DFT results

* triclinic C<sub>10</sub>H<sub>16</sub>N<sub>2</sub>O<sub>2</sub> (P-1): r²SCAN+D3(BJ) volume 7.9 Å³ per atom [measured: volume 8.25 Å³/atom (150 K, diffraction)]
* orthorhombic ordered Ga<sub>0.8</sub>Al<sub>0.2</sub>As<sub>0.4</sub>Sb<sub>0.6</sub> (Imm2): r2SCAN volume 26.4 Å³ per atom
* tetragonal ordered Mg<sub>0.5</sub>Zn<sub>0.5</sub>S (P-4m2), -0.75% (001) biaxial strain: HSE06 volume 21.1 Å³ per atom
* Sc2CuGe3 (P-6m2): HSE06 volume 17.3 Å³ per atom
* rhombohedral O<sub>6</sub>ScY<sub>3</sub> (R-3), at 16 GPa: PET-OMat-S (machine-learned potential) volume 13.1 Å³ per atom
* Li2SnF6 (P312): MACE-MPA-0 (machine-learned potential) volume 12.2 Å³ per atom
* monoclinic Ba<sub>2</sub>PbS<sub>4</sub>Sr (P2/m): HSE06 volume 29.9 Å³ per atom
* tetragonal AgLiO<sub>4</sub>W (I-4): PET-OMat-S (machine-learned potential) volume 16.7 Å³ per atom
* tetragonal GaLuSn<sub>2</sub> (P4/nmm): HSE06 volume 23.1 Å³ per atom
* tetragonal Co<sub>8</sub>PtRh (P4/m), +3% (001) biaxial strain: SevenNet-l3i5 (machine-learned potential) volume 11.8 Å³ per atom
* Be2BO3H (R-3c), +3% biaxial strain in the (0001) plane: r²SCAN+rVV10 volume 9.8 Å³ per atom
* orthorhombic CGeSi<sub>6</sub> (Amm2), uniaxial [001] strain of +0.75%: PBEsol volume 17.7 Å³ per atom
* orthorhombic ordered Si<sub>0.75</sub>Ge<sub>0.25</sub>C (Amm2): HSE06 volume 11.1 Å³ per atom
* tetragonal Ag<sub>2</sub>F<sub>8</sub>RhSr (I-4m2), at 6 GPa: PBEsol volume 12.7 Å³ per atom
* tetragonal InRu<sub>4</sub>Zr<sub>5</sub> (P4/mmm), uniaxial [100] strain of -1.2%: HSE06 volume 18.0 Å³ per atom
* monoclinic CrMg<sub>3</sub>N<sub>4</sub> (C2/m): HSE06 volume 11.5 Å³ per atom